Computed values

Crystal	Symmetry	System	Method	Remark	Result	experimental value
AlGa₃P₃Sb	R3m	-	GAM	-	bulk modulus 66 GPa	-
RhCoLa	Imma	at the lattice parameters of LaIrRh	HISS	-	calculated band gap 0.0 eV	-
Mg₆Ni₃RhCo₂	Immm	(001)-plane biaxial strain: -1%	PBEsol	-	lowest optical phonon at the zone centre (negative if imaginary) 75.25 cm⁻¹	-
Ni2AgCuIn2	P3m1	-3% biaxial strain in the (11-20) plane, other dimensions held	HSEsol	-	density of states within about 0.2 eV of the Fermi level 0.310 states/eV per atom; energy relative to the unstrained cell 27.27 meV/atom; mean in-plane stress, positive in tension -10.84 GPa	-
AsO₂	P2₁	-	rVV10	-	volume 14 Å³/atom	AsO2 (Pnma): volume 13.63 Å³/atom (diffraction)
ScLuLa₆O₂	Fm3̄m	(001)-plane biaxial strain: -1%	MACE-MPA-0 (machine-learned potential)	-	volume 27 Å³/atom	-
NaC₂O₂	C2/m	-	r2SCAN	-	shear modulus (Hill average) 13.19 GPa; Young's modulus (Hill average) 35.01 GPa; Poisson's ratio (Hill average) 0.327; longitudinal speed of sound in a polycrystal 4.913 km/s; transverse speed of sound in a polycrystal 2.491 km/s	-
HgAcO₆I	P312	-	HSE06	-	calculated band gap 3.1 eV	-
In₂Cu₂TeS₃	C2	-	optB88-vdW	doubtful: it includes the strain energy of another functional's geometry	energy of mixing from CuInS2 and CuInTe2 in the I-42d structure 24.16 meV/atom	-
SrN₃Cl	P2₁/m	-	BEEF-vdW	-	energy of formation -0.9 eV/atom	-
AgYSi	P6̄2m	-	PBEsol	doubtful	resistivity from phonons at 300 K (in the basal plane) 86.64 μΩ cm; resistivity from phonons at 300 K (along c) 34.62 μΩ cm; electron-phonon coupling constant λ 0.135; electrons' mean free path at 300 K 12.56 nm	-
NbTaGeSi₃	P4mm	-	HSEsol	-	calculated band gap 0.0 eV	-
Bi₂Mg₂NaRb	P4mm	-	PET-OMat-S (machine-learned potential)	-	shear modulus (Hill average) 8.41 GPa; Young's modulus (Hill average) 21.20 GPa; elastic constant C11 42.90 GPa; elastic constant C12 7.29 GPa; elastic constant C13 8.40 GPa; elastic constant C33 14.59 GPa	-
AlGa₄As₃N₂	C2	pressurized to 8 GPa	HSE06	without LO-TO splitting	top optical phonon 658 cm-1	-
ZnHg₂Sn₂S₅	I4̄m2	-	PBEsol	-	energy of formation -0.3 eV/atom	-
Ru₅TaSi₄	P4/mmm	pressurized to 4 GPa	SCAN+rVV10	-	volume 13 Å³/atom	-
Ga₄CdP₄S	R3m	-	PBEsol	-	hole mass (harmonic mean over directions) 0.231 m_e	-
Ba₂SH₂	P3̄m1	pressurized to 6 GPa	r2SCAN+D3(BJ)	without LO-TO splitting	top optical phonon 868 cm-1	-
Mg₂SiO₄	I4̄2d	pressurized to 6 GPa	LDA	-	volume 10 Å³/atom	Mg2SiO4 (Pnma) at ambient pressure: volume 10.37 Å³/atom (diffraction)
Hg₂Ag₂LaMg	P3̄m1	-	PBEsol	-	volume 22 Å³/atom	-
Pb₂RbCsSTe₂	Cm	-	PBEsol	doubtful	mean electronic relative permittivity 7.029; long-wavelength refractive index (mean over directions) 2.651	-
D019 Co₃W	-	-2% strain applied along the [0001] axis	LDA	-	calculated band gap 0.0 eV	-
CuAg3Si2Se6	P1	-	HSE06	-	longest distance from Se to its first shell of neighbours 2.735 Å	-
CsRbBr₂	R3̄m	-	r2SCAN	-	energy of formation -2.1 eV/atom	-